{"compound": "bismuth(III) phosphate", "space_group": "No. 14", "system": "temperature: 300", "method": "Boltzmann equation in PET-MAD, on a structure that the potential relaxed and DFT didn't", "off-diagonal share of the lattice thermal conductivity at 300 K in an MLIP-based BTE calculation [%]": 36, "fractional four-phonon scattering rate Γ4/Γ_tot of heat-carrying phonons at 300 K from the Boltzmann transport equation (BTE) using an ML interatomic potential [%]": 11, "κ-weighted median phonon MFP (MLIP, BTE, 300 K) [nm]": 1.8}
{"compound": "Mg2InGa", "space_group": "No. 123", "method": "r2SCAN, from the optical spectrum", "plasma frequency ωp of the free electrons [eV]": 9.51}
{"compound": "RbBe2F5", "space_group": "P321", "method": "DFT-r2SCAN", "remark": "without LO-TO splitting", "highest optical phonon frequency at Γ [cm-1]": 968}
{"compound": "NaSnN", "space_group": "No. 186", "method": "optB86b-vdW", "net magnetic moment μ [μB/atom]": 0.00}
{"compound": "LuIr2B2", "space_group": "No. 139", "system": "wavelength: 633, thickness: 10", "method": "DFT-PBEsol", "b*": -3, "chroma in the L*a*b* color space": 3, "integrated solar absorptance A_sol of an optically flat surface [%]": 45, "visible light transmission (VLT) at 10 nm film thickness [%]": 34, "hyperbolic bandwidth [eV]": 0.00, "633 nm reflectivity contrast between light polarizations [points]": 10}
{"compound": "PdIn", "space_group": "No. 191", "method": "r2SCAN+rVV10", "theoretical density [g/cm3]": 9.17, "crystal binding energy relative to isolated atoms [eV/atom]": 4.09, "density of states at the Fermi level [per eV per atom]": 0.383}
{"compound": "KNbO2", "space_group": "No. 194", "method": "r2SCAN with independent particles and HSE06's gap", "polarization-dependent absorption edge shift [eV]": 0.97}
{"compound": "ThCr2Si2-type BaRu2As2", "space_group": "I4/mmm", "method": "DFT-r2SCAN", "ρ(300 K) [micro-ohm cm]": 28.5, "expt.": "resistivity 170 μΩ cm (polycrystal, 310 K, DC four-probe)"}